First-principles data

NaLuMo2O8 (space group I-4) / DFT-r2SCAN / E<sub>f</sub> -2.60 eV atom⁻¹
monoclinic CuFeS<sub>4</sub> (space group P2<sub>1</sub>/c) / DFT-r2SCAN / E<sub>f</sub> -0.32 eV atom⁻¹
Se (space group Fd-3m) / DFT-PBE / density ρ 5.13 g/cc / decomposition energy (negative if stable) 178 meV/atom / E<sub>coh</sub> 2.45 eV atom⁻¹; vs measured: Se (P3121): cohesive energy 227.2 kJ/mol (sublimation enthalpy at 298 K); Se (phase not stated): density 4.79 g/cm³ (one of several solid forms)
trigonal ScCo<sub>2</sub>C<sub>2</sub> (space group P-3m1) / DFT-r2SCAN / volume 10.0 Å3/atom
tetragonal Rb<sub>9</sub>Mn<sub>2</sub>Te<sub>4</sub>Cl<sub>5</sub> (space group I4/mmm) / r2SCAN+rVV10 / density ρ 3.42 g/cc / decomposition energy (negative if stable) 37 meV/atom / E<sub>coh</sub> 3.19 eV atom⁻¹
orthorhombic La<sub>2</sub>Pd<sub>3</sub>Al<sub>5</sub> (space group Ibam) / DFT-r2SCAN / volume 19.9 Å3/atom
Cs2PbF6 (space group P-3m1) / HSEsol / magnetic moment 0.00 μB per atom
monoclinic BNI (space group P2<sub>1</sub>/c) / DFT-HSE06 / computed min. direct gap 1.47 eV / computed electronic band gap E<sub>g</sub> with SOC included 1.33 eV
monoclinic Th<sub>3</sub>O<sub>2</sub>Te<sub>3</sub>Cl<sub>2</sub> (space group P2<sub>1</sub>/m) / DFT-HSE06 / computed min. direct gap 1.21 eV
CsTlOF2 (space group Cmcm) / DFT-HSE06 / volume 23.3 Å3/atom
monoclinic Tl<sub>5</sub>Mo<sub>6</sub>Te<sub>8</sub> (space group Pm) / DFT-r2SCAN / volume 31.4 Å3/atom
orthorhombic CsSnI<sub>3</sub> (space group Cmcm) / DFT-HSE06 / computed min. direct gap 2.23 eV
LuBi2O4I (space group P4/mmm) / vdW-DF-cx / volume 17.8 Å3/atom; vs measured: volume 17.89 Å³/atom (diffraction)
monoclinic CsAl<sub>3</sub>S<sub>5</sub> (space group P2<sub>1</sub>) / DFT-PBE / density ρ 2.69 g/cc / decomposition energy (negative if stable) 20 meV/atom / E<sub>coh</sub> 4.10 eV atom⁻¹
NbBO4 (space group I41/amd) / r2SCAN+U / modulus of rigidity 158 GPa / Young's modulus 399 GPa
tetragonal Ni<sub>3</sub>Be<sub>2</sub>Zn<sub>3</sub> (space group P4/mmm) / DFT-r2SCAN / volume 10.8 Å3/atom